rhombohedral ordered MoSe1.75S0.25 in R3m, 2D slab, 1-layer / LAK (remark: doubtful) / ionization potential 5.5 eV
alpha-Ga2O3, (0001) surface plane, 4.5 Å thick layer / HSE06@PBE / ionization potential 7.5 eV
monoclinic Ga2AlLi3O6 in C2/m, (100) surface plane, 8.4 Å thick layer / GGA-PBEsol / surface energy σ 2.2 J/m²
alpha-AlLiO2 in R-3m, (11-20) surface plane, 8.5 Å thick layer / GGA-PBE / conduction band minimum below the vacuum level 2.3 eV
PbCl2 in Fm-3m / mBJ / calculated maximum bandgap in the neighbourhood of the Fermi energy 4.630 eV / calculated occupied-unoccupied gap 4.630 eV [measured: PbCl2 (orthorhombic, Pnma): band gap 4.86 eV (5 K, from n=1 and n=2 excitons, assumed hydrogenic, exciton series)]
hexagonal SnC in P6_3mc / LDA / calculated maximum bandgap in the neighbourhood of the Fermi energy 1.088 eV / calculated occupied-unoccupied gap 1.088 eV
cubic LiPd3 in Pm-3m, (111) surface plane, 4.5 Å thick layer / GGA-PBE / DOS within ~0.2 eV of E_F 1.106 states/eV per atom
orthorhombic ZrHfSi2S2 in Imma / r²SCAN (remark: doubtful: it includes the strain energy of another functional's geometry) / ΔH_f -1.3 eV/atom
wurtzite BP in P6_3mc, neutral P(i) center, simulation box of 36 atoms / GGA-PBE / greatest distance moved by any host atom 1.106 angstrom
WMoTe4 in Pmn21 / r²SCAN+rVV10 / ΔH_f -0.2 eV/atom
trigonal CdAs2O6 in P-31m, (11-20) surface plane, 9.8 Å thick layer / GGA-PBEsol / ionization potential 7.7 eV
tetragonal Ti2ZrHfO8 in I-4m2, neutral V(Ti) center (site 2 of 2), 36 atoms per supercell, pure elements as reference / GGA-PBEsol (remark: doubtful: it includes the strain energy of another functional's geometry) / formation enthalpy 14.6 eV
rhombohedral SnMgSb2 in R3m, (11-20) surface plane, 6.9 Å thick layer / GGA-PBEsol / surface energy σ 0.5 J/m²
rhombohedral Sn6CuAu4Ag in R3 / r²SCAN / ρ 10.37 g/cm3 / average nearest-neighbor distance 2.745 angstrom / lattice parameter a 7.497 angstrom / c lattice constant 16.49 angstrom / average distance d_avg from Au to the 8 nearest atoms 2.844 angstrom / average distance d_avg from Ag to the 8 nearest atoms 2.845 angstrom
VIr3 in Pm-3m, (111) surface, 6.6 Å film / GGA-PBEsol / calculated energy gap 0.0 eV
TiW3 in C2/m, (100) surface, 13.4 Å film / GGA-PBEsol / surface energy σ 3.2 J/m²
rhombohedral BiCsF6 in R-3, (11-20) surface plane, 12.4 Å thick layer / GGA-PBE / calculated smallest valence-to-conduction band gap at the same k-point 2.860 eV
4H-ZnS, (10-10) surface plane, 13.3 Å thick layer / GGA-PBE / calculated energy gap 1.8 eV [measured: bulk ZnS (4H, P63mc): band gap 3.85 eV]
galena (PbS) in Fm-3m, (001) surface, 14.7 Å film / GGA-PBE / conduction band minimum below the vacuum level 3.5 eV [measured: PbS (Fm-3m): electron affinity 4.6 eV (300 K)]
SnSiO4 in Pmn21, (100) surface, 4.4 Å film / GGA-PBEsol / conduction band minimum below the vacuum level 6.8 eV
monoclinic SnVS2Se2 in Pm, 2D slab, 1-layer / LDA (remark: doubtful) / WF 5.6 eV
rhombohedral AlInPSb in R3m, neutral V(P) center, simulation box of 28 atoms / GGA-PBEsol (remark: doubtful) / net μ_spin per cell 0.218 μB / largest atomic spin magnetic moment 0.016 μB
hexagonal ordered Hf0.5Ti0.5N in P-6m2, neutral V(N) center, simulation box of 36 atoms / GGA-PBE / mean radial displacement of the defect's first coordination shell (positive outward) 0.041 angstrom / greatest distance moved by any host atom 0.129 angstrom
orthorhombic InCuS2 in Ama2 / GGA-PBEsol / calculated energy gap 0.0 eV [measured: InCuS2 (I-42d): band gap 1.5 eV (optical absorption and thermoreflectance)]